How well do first-principles methods describe PdC10N2H8I2Cl2 (P-1)?

### Volume
| source | value | notes |
|---|---|---|
| measured | 13.85 Å³/atom | 150 K, diffraction |
| r2SCAN+rVV10 | 13.47 Å³/atom | calculated |